Calculated properties

hybrid DFT (HSE06) predicts that Mg2Cd5STe6 (R3m) (-1.2% (0001) biaxial strain) (remark: without LO-TO splitting) has a highest-frequency Γ mode without LO–TO splitting of 363 cm^-1.

DFT (PBEsol) predicts that sodium arsenide (Pm-3m) (remark: without LO-TO splitting) has a highest-frequency Γ mode without LO–TO splitting of 251 cm^-1.

In experiments on HgS (F-43m), the highest zone-centre phonon is 177 cm⁻¹ (film, optical spectra). Stillinger-Weber (force field) predicts that β-mercuric sulfide (remark: without LO-TO splitting) has a highest-frequency Γ mode without LO–TO splitting of 349 cm^-1.

PET-MAD-S 1.6 (machine-learned potential) gives Ca3SiF2 (Cmcm) (remark: without LO-TO splitting) a highest-frequency Γ mode without LO–TO splitting of 455 cm^-1.

As measured, Ga2O3 (C2/m) has a highest zone-centre phonon of 766.7 cm⁻¹ (monoclinic beta, single crystal, 300 K, Raman scattering). DFT (r2SCAN) predicts that monoclinic gallium(III) oxide (remark: without LO-TO splitting) has a highest-frequency Γ mode without LO–TO splitting of 761 cm^-1.

DFT (PBEsol) predicts that In3AlPSb3 (P3m1) (remark: without LO-TO splitting) has a highest-frequency Γ mode without LO–TO splitting of 311 cm^-1.

DFT (r2SCAN) predicts that Cs2RbInF6 (R-3) (remark: without LO-TO splitting) has a highest-frequency Γ mode without LO–TO splitting of 495 cm^-1.

PET-MAD-S 1.6 (machine-learned potential) predicts that Mg2CuSn (F-43m) (remark: without LO-TO splitting) has a highest-frequency Γ mode without LO–TO splitting of 264 cm^-1.

PET-MAD-S 1.6 (machine-learned potential) gives Zr2PdP3 (P-4m2) (remark: without LO-TO splitting) a highest-frequency Γ mode without LO–TO splitting of 322 cm^-1.

SevenNet-0 (machine-learned potential) gives barium digermanide (P-3m1) (remark: without LO-TO splitting) a highest-frequency Γ mode without LO–TO splitting of 152 cm^-1.

PET-OMat-S (machine-learned potential) gives NiMoO3 (R-3) (remark: doubtful: it relaxed to a cell whose proportions differ from the given one's by over 8%; without LO-TO splitting) a highest-frequency Γ mode without LO–TO splitting of 605 cm^-1.

DFT (r2SCAN) predicts that Cu2TiF6 (P-31m) (remark: without LO-TO splitting) has a highest-frequency Γ mode without LO–TO splitting of 509 cm^-1.

DFT (r2SCAN) gives NaAlTe2 (I-42d) (remark: without LO-TO splitting) a highest-frequency Γ mode without LO–TO splitting of 330 cm^-1.

rVV10 predicts that TiPt2S3Se3 (P3m1) (remark: without LO-TO splitting) has a highest-frequency Γ mode without LO–TO splitting of 313 cm^-1.

DFT (r2SCAN) gives CaAgP (P6_3/mmc) (remark: without LO-TO splitting) a highest-frequency Γ mode without LO–TO splitting of 265 cm^-1.

DFT (LDA) gives Sc2TiB6 (P6/mmm) (remark: without LO-TO splitting) a highest-frequency Γ mode without LO–TO splitting of 879 cm^-1.